According to PBE+D3(BJ), P (Cmce) (-0.5% biaxial strain in the (010) plane) has a longest center-to-vertex distance in the P coordination polyhedron of 2.254 Å and a lattice strain perpendicular to the (010) planes of 0.033 %.

According to PET-OMat-S (machine-learned potential), monoclinic GaScYN3 (No. 8) has an E_form of -1.18 eV/atom.

At the PBEsol+D3(BJ) level, LaAg2 (Imma) shows a mean density of states in a window of roughly ±0.2 eV centred on E_F of 0.815 states/eV per atom.

At the optB88-vdW level, trigonal YLuO3 (No. 156) shows a direction-averaged hole mass m_h (harmonic mean) of 0.879 m_0.

According to PBEsol, trigonal AgPtRu2 (No. 156) (ε_biax = +1.5% in the (0001) plane) (remark: doubtful) has an E_strain of 9.813 meV/atom.

At the PBEsol level, trigonal InScYN3 (No. 156) shows a C33 of 343.3 GPa, a C44 of 89.09 GPa, a Hill-averaged Poisson ratio of 0.260, a speed of sound (longitudinal, polycrystalline) of 7.171 km/s, an aggregate shear-wave velocity V_S of 4.084 km/s and a Debye characteristic temperature from elastic data of 579.8 K.

According to LDA, cubic Mo2LiO4 (No. 227) has a mean density of states in a window of roughly ±0.4 eV centred on E_F of 0.474 states/eV per atom.

According to PBE, rhombohedral CsO3Cl (No. 160) has a V/N of 21.6 Å³ per atom. As measured, it has a volume of 19.67 Å³/atom (298 K, diffraction).

According to PBE, monoclinic InYSi2O7 (No. 5) has a lowest optical phonon frequency at Γ (imaginary shown as negative) of 104.5 cm⁻¹.

According to r2SCAN, rhombohedral Si7C4Ge3 (No. 160) has a mean density of states in a window of roughly ±0.4 eV centred on E_F of 0.208 states/eV per atom.

At the LDA level, orthorhombic Al3BSb2As2 (No. 25) shows a Debye characteristic temperature from elastic data of 357.3 K.

At the PBEsol level, orthorhombic LiC (No. 71) (ε_biax = -2.25% in the (100) plane) shows a direction-averaged hole mass m_h (harmonic mean) of 1.729 m_0, an E_strain of 5.210 meV/atom and a direction-averaged in-plane stress σ_ip (positive for tension) of -3.393 GPa.